First-principles data

Ti3C2 [R3m], +1% biaxial strain in the (0001) plane / DFT (PBE) / electronic density of states near the Fermi level (within about 0.2 eV): 0.458 states/eV per atom / E_strain: 3.059 meV per atom / average in-plane stress (σxx + σyy)/2 (tensile > 0): 4.153 GPa
AuCu3-type YTl3 [Pm-3m] / WC (remark: doubtful) / electronic density of states near the Fermi level (within about 0.2 eV): 0.451 states/eV per atom
Sb2O3 [P42/mcm] / revTPSS (remark: doubtful) / electronic density of states near the Fermi level (within about 0.2 eV): 0.105 states/eV per atom
In4GaSb5 [R3m], -1% uniaxial strain along [11-20] / DFT (PBE) (remark: doubtful: the k-mesh, or the interpolation on it, may be too coarse) / electronic density of states near the Fermi level (within about 0.2 eV): 0.028 states/eV per atom
LaPd5 [P6/mmm] / DFT (r2SCAN) / electronic density of states near the Fermi level (within about 0.2 eV): 0.795 states/eV per atom
ZnAuP3 [C2/m], ε_[100] = -3%, uniaxial / DFT (PBE) / electronic density of states near the Fermi level (within about 0.2 eV): 0.254 states/eV per atom
TiMnGa2 [Cmmm], +2.25% biaxial strain in the (001) plane, other dimensions held / DFT (PBEsol) / electronic density of states near the Fermi level (within about 0.2 eV): 0.701 states/eV per atom / spin polarization around the Fermi energy: 6.86 % / largest single-site spin moment (m_max): 2.709 Bohr magnetons / average in-plane stress (σxx + σyy)/2 (tensile > 0): 5.331 GPa
Ti3HfSi2Ge2 [Pm], ε_[100] = -3.6%, uniaxial / DFT (r2SCAN) / electronic density of states near the Fermi level (within about 0.2 eV): 0.263 states/eV per atom / E_strain: 17.57 meV per atom / σ (uniaxial, tension positive): -9.781 GPa
IrPd2NiGe2 [P-4m2], -2.4% uniaxial strain along [100] / DFT (PBE) / electronic density of states near the Fermi level (within about 0.2 eV): 0.415 states/eV per atom / E_strain: 2.549 meV per atom / σ (uniaxial, tension positive): -2.106 GPa
LaN (lanthanum nitride) [Fm-3m], keeping the TmN lattice / SCAN / electronic density of states near the Fermi level (within about 0.2 eV): 0.330 states/eV per atom
Pb3Ge5 [P3m1] / DFT (PBEsol) / electronic density of states near the Fermi level (within about 0.2 eV): 0.174 states/eV per atom
MoReSe4 [P-6m2] / optB88-vdW / electronic density of states near the Fermi level (within about 0.2 eV): 0.669 states/eV per atom
Ni6CoMn [P4/mmm], ε_[110] = -1%, uniaxial / DFT (PBEsol) / electronic density of states near the Fermi level (within about 0.2 eV): 1.175 states/eV per atom / spin polarization around the Fermi energy: -60.41 % / largest single-site spin moment (m_max): 3.206 Bohr magnetons / E_strain: 1.001 meV per atom / σ (uniaxial, tension positive): -2.998 GPa
PtTiSTe3, atomically thin sheet, +0.75% in-plane biaxial strain / r²SCAN+rVV10 (remark: doubtful) / electronic density of states near the Fermi level (within about 0.2 eV): 0.178 states/eV per atom
GdCu [Pm-3m] / DFT (PBE) (remark: doubtful) / electronic density of states near the Fermi level (within about 0.2 eV): 0.884 states/eV per atom / spin polarization around the Fermi energy: -1.32 %
MnVB4 [Pmmm] / DFT (LDA) / electronic density of states near the Fermi level (within about 0.2 eV): 0.436 states/eV per atom / spin polarization around the Fermi energy: 2.56 % / largest single-site spin moment (m_max): 1.469 Bohr magnetons
Cu3Co [Cmmm] / LAK / electronic density of states near the Fermi level (within about 0.2 eV): 0.449 states/eV per atom / average vF: 5.799 10⁵ m/s / spin polarization around the Fermi energy: -36.75 % / largest single-site spin moment (m_max): 2.010 Bohr magnetons
Fe4SbAs [P4mm] / DFT (PBEsol) / electronic density of states near the Fermi level (within about 0.2 eV): 0.949 states/eV per atom / spin polarization around the Fermi energy: -49.07 % / largest single-site spin moment (m_max): 2.482 Bohr magnetons
NbH (niobium monohydride) [I4/mmm], biaxial ε∥ = -0.75%, (001) plane / DFT (r2SCAN) / electronic density of states near the Fermi level (within about 0.2 eV): 0.446 states/eV per atom / average vF: 5.320 10⁵ m/s / E_strain: 1.252 meV per atom / average in-plane stress (σxx + σyy)/2 (tensile > 0): -2.023 GPa
cubic LaFeO3 [Pm-3m] / DFT (LDA) / electronic density of states near the Fermi level (within about 0.2 eV): 0.481 states/eV per atom / spin polarization around the Fermi energy: -56.88 % / largest single-site spin moment (m_max): 2.435 Bohr magnetons; vs lab value: LaFeO3 (Pnma): ordered moment 4.6 μB (for Fe)
InGaS2 [P4/mmm] / RPBE / electronic density of states near the Fermi level (within about 0.2 eV): 0.415 states/eV per atom
rock-salt InSb [Fm-3m] / DFT (PBE) / electronic density of states near the Fermi level (within about 0.2 eV): 0.669 states/eV per atom / average vF: 9.465 10⁵ m/s / shear modulus (VRH average): 13.17 GPa / Young's modulus (Voigt–Reuss–Hill average): 36.17 GPa / elastic constant C11: 102.3 GPa / elastic constant C12: 20.42 GPa; vs lab value: InSb (F-43m): shear modulus 22.1 GPa (isotropic average of measured elastic constants); InSb (zincblende, F-43m): Young's modulus 61.9 GPa (isotropic polycrystal average)
Pd4GeTi [P-6m2], under 6 GPa pressure / SCAN / electronic density of states near the Fermi level (within about 0.2 eV): 0.656 states/eV per atom
VZrC2 [R-3m] / DFT (r2SCAN) / electronic density of states near the Fermi level (within about 0.2 eV): 0.440 states/eV per atom / average vF: 4.112 10⁵ m/s
Al6TaTi [P4/mmm], (001) plane strained biaxially by +1%, remaining dimensions unchanged / DFT (PBE) / electronic density of states near the Fermi level (within about 0.2 eV): 0.296 states/eV per atom / E_strain: 2.879 meV per atom / average in-plane stress (σxx + σyy)/2 (tensile > 0): 2.973 GPa
awaruite (FeNi3) / DFT (r2SCAN) / electronic density of states near the Fermi level (within about 0.2 eV): 0.589 states/eV per atom / average vF: 3.838 10⁵ m/s / spin polarization around the Fermi energy: -57.29 % / largest single-site spin moment (m_max): 3.142 Bohr magnetons; vs lab value: ordered moment 2.97 μB (for Fe, neutron diffraction)
WNbS4 [Cm], -4.5% strain along [010], no Poisson relaxation / GFN1-xTB (tight binding) / electronic density of states near the Fermi level (within about 0.2 eV): 0.622 states/eV per atom / E_strain: 18.07 meV per atom / σ (uniaxial, tension positive): -8.764 GPa
CuAl [R-3m] / DFT (PBEsol) / electronic density of states near the Fermi level (within about 0.2 eV): 0.308 states/eV per atom / average vF: 9.604 10⁵ m/s
body-centered cubic gold / DFT (PBEsol) (remark: doubtful) / electronic density of states near the Fermi level (within about 0.2 eV): 0.280 states/eV per atom / average vF: 14.22 10⁵ m/s
IrRu3 [Pmm2], biaxial ε∥ = +0.75%, (010) plane / rev-vdW-DF2 / electronic density of states near the Fermi level (within about 0.2 eV): 0.812 states/eV per atom / average vF: 5.816 10⁵ m/s
Ni2PAs [C2/m], biaxial ε∥ = +2.4%, (100) plane / DFT (PBE) / electronic density of states near the Fermi level (within about 0.2 eV): 0.486 states/eV per atom
NbTa2C3 [Immm] / DFT (PBEsol) / electronic density of states near the Fermi level (within about 0.2 eV): 0.313 states/eV per atom